Simulation summary

Compound  Symmetry  System  Method  Result  expt.
Sc2SeS2  Fddd  -  DFT-HSE06  calculated Eg (direct) 1.53 eV  -
BaAu3GaS4  I41/acd  -  DFT-r2SCAN  E_f -0.82 eV/atom  -
NdBiPtO6  P-31c  no spin  r2SCAN+rVV10  D_calc 8.45 g/cm³  -
rock salt scandium(III) nitride  -  -  AFQMC on the volume (with the RPA's size correction and r2SCAN's curve)  AFQMC bulk modulus 227 GPa; AFQMC equilibrium volume 11.32 Å^3/atom  bulk modulus = 221 GPa (powder, synchrotron XRD in a diamond anvil cell to 53.9 GPa), volume = 11.39 Å³/atom (diffraction)
Cr2SiO6  P42/mnm  -  DFT-HSE06  E_f -2.15 eV/atom  -
Ga2C  P-1  -  DFT-r2SCAN  E_f 0.06 eV/atom  -
low-temperature tetragonal Pr2NiO4  -  (113) face  r2SCAN+U  E_surf 1.20 J/m2  -
IrZn2Sb  R-3m  -  r2SCAN+rVV10  E_f -0.13 eV/atom  -
Rb2(NH2)Cl  Pbcm  -  r2SCAN+rVV10  net spin moment 0.00 μB per atom  -
Ta3N4  I-43d  -  DFT-r2SCAN  cell volume per atom 14.2 Å^3/atom  -
Li3Be2As2Cl  I4/mmm  -  DFT-r2SCAN  D_calc 3.05 g/cm³; decomposition energy (negative if stable) 20 meV atom⁻¹; cohesive energy 3.35 eV/atom  -
Y2MgCo5Ni4  Cm  -  DFT-r2SCAN  shear modulus μ 47 GPa; Young's modulus E 127 GPa  -
KTlBr4  Pnma  (110) face  r2SCAN+rVV10  E_surf 0.17 J/m2  -
BaCuScS3  Cmcm  (011) surface  DFT-r2SCAN  E_surf 0.57 J/m2  -
Ba8Sc2Cr4Hf5Ge2V2O20  P4/mmm  -  DFT-r2SCAN  cell volume per atom 15.6 Å^3/atom  -
wurtzite-derived Mg2PN3  -  -  DFT-r2SCAN  cell volume per atom 10.8 Å^3/atom  volume = 10.87 Å³/atom (diffraction)